Compound	Symmetry	Case	Functional	Result	lab value
LaP4Rh6	#174	-	DFT (r2SCAN)	net magnetic moment 0.00 μB/atom	-
Ge2IrNd	#71	-	DFT-PBEsol	density 10.29 g/cm³; states at Fermi level 0.37 per eV per atom	-
type-A epitaxial NiSi2 on 3 × 10²⁰ cm⁻³ doped Si	-	-	VASP (PBE)	electron barrier 0.312 eV; Fermi level's depth in the slab's own bands 0.00 eV; log10 of the n-type contact resistivity -9.11 Ω cm²; log10 of the p-type contact resistivity -8.88 Ω cm²	-
BaNiO5Tm2	#127	-	DFT (r2SCAN)	volume 12.6 Å³/atom	BaNiO5Tm2 (Immm): volume 13.41 Å³/atom (diffraction)
H2N–Si–CH2–Si–OH dimers at +0.5% strain	-	-	VASP (PBE, half hole)	N 1s shift 0.56 eV	-
antiperovskite Ca3OPb	-	(110) facet	DFT (r2SCAN)	surface energy 0.91 J/m2	-
ε-magnesium hydroxyphosphate	-	-	DFT (r2SCAN)	volume 10.4 Å³/atom	-
CaThGe3	Immm	-	DFT (r2SCAN)	net magnetic moment 0.00 μB/atom	-
4H-SiC grown at T = 1350 °C with anion share 1 and doped with Al to 10^18.3 cm^-3	-	-	our DFT code (r²SCAN)	log10 of the holes per cm³ 17.67; supersaturation -0.840 eV	-
MnO/CaO/Mo(100) under 2% compressive strain	-	-	VASP (PBE+U)	work function 2.48 eV; ordering energy 13.1 meV; film's stress -9.35 N/m; work of separation 1.86 J/m²	-
CF6Rb2	#121	-	DFT (r2SCAN)	net magnetic moment 0.00 μB/atom	-
S7Sb2Zr2	#12	-	r²SCAN+rVV10	calculated band gap 0.32 eV	-
Nd3AlTi3O12	P1	-	DFT (r2SCAN)	formation energy -3.51 eV/atom	-
Al4PrSmTh	#44	-	DFT (r2SCAN)	density 5.78 g/cm³; energy above competing phases 25 meV/atom; states at Fermi level 0.53 per eV per atom	-
Ru: the Ru(0001) surface with 4 N added, structure 89cac3	-	-	our DFT code (PBEsol)	energy from the start -2.55 eV	-
scheelite YLF	-	-	r²SCAN+rVV10	density 4.05 g/cm³; energy above competing phases 1 meV/atom; cohesive energy 5.68 eV/atom	density 3.99 g/cm³ (scheelite, 300 K)